We ran WC on B2 RuSi and found that its density of states within about 0.2 eV of the Fermi level is 0.118 states/eV per atom.

We ran PBEsol on monoclinic Ag4 Ni1 Pd1 Sn2 (No. 6) and found that its energy of formation is -0.1 eV per atom.

When Ta3NbO10 (Pmm2) (+1% biaxial strain in the (100) plane) is calculated with PBE, the computed smallest direct gap is 2.540 eV.

We ran RPBE on monoclinic In1 N12 Sc2 Y9 (No. 12) and found that its hole mass (harmonic mean over directions) is 0.436 m_e.

When orthorhombic TiNiSi (Pnma) (+2% biaxial strain in the (001) plane) is calculated with PBEsol, the density of states within about 0.4 eV of the Fermi level is 0.572 states/eV per atom, the energy relative to the unstrained cell is 10.56 meV/atom and the mean in-plane stress, positive in tension is 6.390 GPa.

When cubic In1 Mo1 (No. 221) is calculated with vdW-DF-cx, the volume is 18 Å³ per atom.

When monoclinic Cd2 S1 Se2 Zn1 (No. 8) ((100)-plane biaxial strain: +1%) is calculated with PBEsol, the energy relative to the unstrained cell is 1.099 meV/atom and the mean in-plane stress, positive in tension is 0.787 GPa.

We ran GLLB-SC on tetragonal Se4 Sn1 Zr1 (No. 82) ((001)-plane biaxial strain: +3%) and found that its hole mass (harmonic mean over directions) is 0.983 m_e.

We ran PET-MAD-S 1.6+D3(BJ) (machine-learned potential) on CuGaW2O8 (P2) and found that its volume is 11 Å³ per atom.

Experimentally, Ba2FeMoO6 (Fm-3m) has an ordered moment of 4.1 μB (for Fe, give or take 0.1, at 10 K, by neutron diffraction, on a powder). When cubic double perovskite Ba2FeMoO6 (-0.75% axial strain in the [111] direction) is calculated with LDA+U, the density of states within about 0.2 eV of the Fermi level is 0.174 states/eV per atom, the spin polarisation near the Fermi level is -98.58 % and the largest spin moment on one atom is 3.964 μB.

We ran PBE on tetragonal Al1 Cu3 (No. 123) (-4.5% axial strain in the [001] direction) (remark: without LO-TO splitting) and found that its top optical phonon is 288 cm⁻¹.

We ran PET-OMAD-S (machine-learned potential) on rhombohedral Cd1 Cs4 Hg1 Te2 (No. 166) ((0001)-plane biaxial strain: -1%) and found that its energy relative to the unstrained cell is 0.917 meV/atom and its mean in-plane stress, positive in tension is -0.353 GPa.

When rhombohedral Fe1 Sb1 Se3 (No. 146) (+0.8% axial strain in the [11-20] direction) is calculated with PBEsol, the volume is 22 Å³ per atom.

When trigonal In1 N3 Sc1 Y1 (No. 156) is calculated with LDA (remark: doubtful: it includes the strain energy of another functional's geometry), the energy of formation is -1.4 eV per atom.

Measurements on unstrained MnTe (NiAs type, P63/mmc) find a = 4.12, c = 6.69 Å. Measurements on unstrained MnTe (α, NiAs type, P63/mmc) find a density of 6.062 g/cm³ (298 K, X-ray unit cell volume). We ran PBE on hexagonal MnTe (-4.5% axial strain in the [0001] direction) and found that its lattice constant a is 4.157 Å, its lattice constant c is 6.156 Å, its density is 6.580 g/cm³, its mean distance to the nearest neighbour is 2.851 Å, its shortest distance from Mn to its first shell of neighbours is 2.851 Å and its longest distance from Mn to its first shell of neighbours is 3.078 Å.

In experiments on unstrained O3 Y2 (Ia-3), the volume is 14.89 Å³/atom (diffraction). We ran r2SCAN on tetragonal O3 Y2 (No. 114) ((110)-plane biaxial strain: +0.8%) and found that its volume is 18 Å³ per atom.